{"formula": "Sc2CuAg", "sg": "Fm-3m", "xc": "DFT-PBE", "formation energy [eV/atom]": -0.3}
{"formula": "ordered Cs0.5K0.5Br", "sg": "R-3m", "xc": "PET-MAD-S 1.6+D3(BJ) (machine-learned potential)", "formation energy [eV/atom]": -2.2}
{"formula": "Cs2SnI6", "sg": "Fm-3m", "xc": "PBEsol+D3(BJ)", "remark": "doubtful: it includes the strain energy of another functional's geometry", "formation energy [eV/atom]": -1.4}
{"formula": "ZrCl4", "sg": "P2/c", "xc": "rev-vdW-DF2", "remark": "doubtful: it includes the strain energy of another functional's geometry", "formation energy [eV/atom]": -2.0, "experimental value": "formation enthalpy = -233 kcal/mol (298 K)"}
{"formula": "MoW2S3Se3", "case": "sheet", "xc": "DFT-PBEsol", "formation energy [eV/atom]": -0.8}
{"formula": "ordered Ba0.5Sr0.5SiN2", "sg": "Cmc21", "xc": "DFT-PBEsol", "formation energy [eV/atom]": -1.3}
{"formula": "PbCdHgSn2S5", "sg": "I4mm", "xc": "DFT-PBEsol", "formation energy [eV/atom]": -0.4}
{"formula": "Ir5CoAl6", "sg": "Cmmm", "xc": "DFT-r2SCAN", "remark": "doubtful: it includes the strain energy of another functional's geometry", "formation energy [eV/atom]": -1.0}
{"formula": "In2ScGaAl4O12", "sg": "P1", "xc": "DFT-PBEsol", "remark": "doubtful: it relaxed to a cell whose proportions differ from the given one's by over 8%", "formation energy [eV/atom]": -2.5}
{"formula": "ordered MgScIn0.5Ga0.5C2", "sg": "I-42m", "xc": "PET-OMat-S (machine-learned potential)", "formation energy [eV/atom]": 0.5}
{"formula": "B2 HfCo", "xc": "PET-OMat-S (machine-learned potential)", "formation energy [eV/atom]": -0.4, "experimental value": "formation enthalpy = -95 kJ/mol (experimental value quoted from Guo and Kleppa)"}
{"formula": "NbSbF", "sg": "R3m", "xc": "DFT-PBEsol", "formation energy [eV/atom]": -1.1}